Computed values

When ordered Zr0.5Ti0.5B2 [P6/mmm, no. 191] is calculated with r²SCAN, the phonon-limited resistivity at 300 K is 5.9 μΩ cm.
When orthorhombic PW (+2% strain along the [100] axis, no transverse cell relaxation) is calculated with GGA-PBEsol, the phonon-limited resistivity at 300 K is 38.5 μΩ cm. When unstrained PW (orthorhombic MnP-type (B31), Pnma) is measured, the resistivity is 40 μΩ cm (single crystal, 295 K, four-probe resistivity).
When BaGe2LaRh2 [P4mm, no. 99] is calculated with r²SCAN, the phonon-limited resistivity at 300 K is 77.0 μΩ cm.
We ran GGA-PBEsol on Rh3Sc2Y [P4/mmm, no. 123] and found that its phonon-limited resistivity at 300 K is 5.5 μΩ cm.
We ran r²SCAN on Cu3GeY [P4mm, no. 99] (using the YPt3Ge cell parameters) and found that its phonon-limited resistivity at 300 K is 75.7 μΩ cm.
When V6CN2 [P-31m] is calculated with GGA-PBEsol, the phonon-limited resistivity at 300 K is 30.5 μΩ cm.
When CaCu2Ga4Y [Amm2, no. 38] is calculated with r²SCAN, the phonon-limited resistivity at 300 K is 23.6 μΩ cm.
We ran GGA-PBEsol on CLa2Rh [Immm, no. 71] and found that its phonon-limited resistivity at 300 K is 50.8 μΩ cm.
We ran r²SCAN on CCuV2 [R-3m, no. 166] and found that its phonon-limited resistivity at 300 K is 42.5 μΩ cm.
We ran r²SCAN on Au4LiY [R3m, no. 160] and found that its phonon-limited resistivity at 300 K is 84.9 μΩ cm.
When CuGaHf [P-6m2, no. 187] is calculated with GGA-PBEsol, the phonon-limited resistivity at 300 K is 23.2 μΩ cm.
We ran GGA-PBEsol on TiSn2 [Fddd] and found that its phonon-limited resistivity at 300 K is 17.5 μΩ cm.
When PRhTi [P-62m, no. 189] is calculated with r²SCAN (remark: doubtful), the phonon-limited resistivity at 300 K is 152.5 μΩ cm.
When GaMgSc2 [P4/mmm, no. 123] is calculated with r²SCAN (remark: doubtful), the phonon-limited resistivity at 300 K is 35.2 μΩ cm.
We ran GGA-PBEsol on Ba2CuZn [P4/mmm, no. 123] and found that its phonon-limited resistivity at 300 K is 51.8 μΩ cm.
When YRhBC [P4/nmm] is calculated with GGA-PBEsol, the phonon-limited resistivity at 300 K is 13.6 μΩ cm.
We ran GGA-PBEsol on Ir3Ru [Pmmm, no. 47] and found that its phonon-limited resistivity at 300 K is 5.7 μΩ cm.
We ran GGA-PBEsol on GaHfInZr [P4mm, no. 99] and found that its phonon-limited resistivity at 300 K is 21.3 μΩ cm.
When Ti2ZrMoN4 [P-6m2] is calculated with GGA-PBEsol (remark: doubtful), the phonon-limited resistivity at 300 K is 103.2 μΩ cm.
We ran r²SCAN on BaPtZn [P-6m2, no. 187] and found that its phonon-limited resistivity at 300 K is 18.5 μΩ cm.
We ran r²SCAN on AlVW [P3m1, no. 156] and found that its phonon-limited resistivity at 300 K is 13.9 μΩ cm.
We ran r²SCAN on AlAu3 [P-6m2, no. 187] and found that its phonon-limited resistivity at 300 K is 11.8 μΩ cm.
We ran r²SCAN on Ta3WMo2 [P4/mmm] and found that its phonon-limited resistivity at 300 K is 6.0 μΩ cm.
We ran GGA-PBEsol on Nb2Ti2CN2 [Imm2] and found that its phonon-limited resistivity at 300 K is 39.0 μΩ cm.
When AuLaPtZn [R3m, no. 160] is calculated with GGA-PBEsol, the phonon-limited resistivity at 300 K is 15.6 μΩ cm.
When TaTiCN [R3m] is calculated with r²SCAN, the phonon-limited resistivity at 300 K is 17.8 μΩ cm.
When Pd5Sn [R32, no. 155] is calculated with r²SCAN, the phonon-limited resistivity at 300 K is 9.0 μΩ cm.
We ran r²SCAN on Al5Ba [P6/mmm, no. 191] and found that its phonon-limited resistivity at 300 K is 22.5 μΩ cm.
We ran r²SCAN on AgInZr2 [Pmmm, no. 47] and found that its phonon-limited resistivity at 300 K is 23.2 μΩ cm.
When LaZnAl2Si [I4mm] is calculated with GGA-PBEsol, the phonon-limited resistivity at 300 K is 20.5 μΩ cm.
We ran GGA-PBEsol on B2CLuNi2 [I4/mmm, no. 139] (ε_[001] = +1%, uniaxial) and found that its phonon-limited resistivity at 300 K is 39.5 μΩ cm. In the lab, unstrained B2CLuNi2 (I4/mmm) shows a resistivity of 36 μΩ cm (single crystal, 300 K, dc transport).
When AuPdZn [I4mm, no. 107] is calculated with GGA-PBEsol, the phonon-limited resistivity at 300 K is 4.9 μΩ cm.